compound; space group; case; method; remark; result; lab value
ZrW3N4; Pm-3m; -; PET-OMAD-S (machine-learned potential); -; lowest optical phonon at the zone centre (negative if imaginary) -340.6 cm⁻¹; -
ScAuGe; P63mc; +1% biaxial strain in the (0001) plane; PET-OMAD-S (machine-learned potential); -; "energy relative to the unstrained cell 3.130 meV/atom; mean in-plane stress, positive in tension 2.733 GPa"; -
cubic Rb2GeF6; Fm-3m; -; r²SCAN; doubtful; "density 3.877 g/cm³; lattice constant a 8.493 Å"; -
BP; P-6m2; -; GGA-PBEsol; -; "density of states within about 0.2 eV of the Fermi level 0.303 states/eV per atom; mean Fermi velocity 14.22 10⁵ m/s; energy relative to the zinc blende structure 1227 meV/atom"; -
tetragonal InAl2NAs2; I-4m2; +1% biaxial strain parallel to (001); GGA-PBE; -; volume 19.9 Å³/atom; -
tetragonal NaZnSb; P4/nmm; -; PBEsol+D3(BJ); -; calculated band gap 0.00 eV; -
tetragonal Zn2STe; P-4m2; -; rev-vdW-DF2; -; volume 24.1 Å³/atom; -
B2 CoAl; Pm-3m; -; EAM (force field); without LO-TO splitting; top optical phonon 373 cm-1; -
LuBSe3; R-3c; -; WC; -; volume 23.7 Å³/atom; -
tetragonal CdZn2Se3; I-4m2; -; GGA-PBEsol; -; "elastic constant C33 81.72 GPa; elastic constant C44 31.25 GPa; Poisson's ratio (Hill average) 0.332; longitudinal speed of sound in a polycrystal 4.077 km/s; transverse speed of sound in a polycrystal 2.047 km/s; elastic Debye temperature 236.2 K"; -
VCd3; I4/mmm; -; GGA-PBEsol; -; calculated band gap 0.00 eV; -
trigonal WMoCSi; P3m1; -; PBE+SOC; -; energy of formation -0.05 eV/atom; -
α-Al; -; -; GGA-PBE; -; "elastic constant C44 36.10 GPa; Poisson's ratio (Hill average) 0.319; longitudinal speed of sound in a polycrystal 6.692 km/s; transverse speed of sound in a polycrystal 3.451 km/s; elastic Debye temperature 452.2 K"; C44 28.2 GPa (fcc, single crystal), Poisson's ratio 0.33 (>99.5% pure), longitudinal speed of sound 6374 m/s (isotropic, derived from tabulated elastic moduli), transverse speed of sound 3.04 km/s (approximate), Debye temperature 428 K (compiled low-temperature limit)
Cd2TeSe; P-4m2; -; PET-OMAD-S (machine-learned potential); -; volume 31.1 Å³/atom; -
trigonal Ge3Si; P3m1; -1.5% biaxial strain parallel to (0001); GGA-PBEsol; -; elastic Debye temperature 400.9 K; -
tetragonal Cd2ZnSe3; I-4m2; -; PBE0@PBE; -; calculated band gap 2.33 eV; Cd2ZnSe3 (alloy, P63mc): band gap 1.99 eV (295 K, photoluminescence)
trigonal GaAl2N3; P3m1; -3% biaxial strain parallel to (0001); HSE; -; calculated band gap 4.07 eV; GaAl2N3 (alloy, P63mc): band gap 4.87 eV (film, optical transmittance and reflectance)
trigonal NbWCN; P3m1; -; r²SCAN; -; volume 10.7 Å³/atom; -
trigonal InGaP2; P3m1; +3.6% axial strain in the [0001] direction; GFN1-xTB (tight binding); -; volume 24.6 Å³/atom; -
rock-salt CaO; -; -; GW (G0W0 from LDA); -; calculated band gap 6.12 eV; band gap 7.03 eV
hexagonal NbMoHfC; P-6m2; -; GGA-PBE; -; volume 15.6 Å³/atom; -
hexagonal close-packed La; -; -; PET-MAD-S 1.6 (machine-learned potential); -; volume 36.7 Å³/atom; La (Fm-3m): volume 37.03 Å³/atom (diffraction)
rhombohedral MgCN2; R-3m; -; HSEsol; -; calculated smallest direct gap 5.753 eV; -
cubic AlSb; -; +5.4% [001]/[110] shear strain; PW91; -; calculated band gap 0.79 eV; unstrained AlSb (sphalerite, F-43m): band gap 1.6 eV (298 K)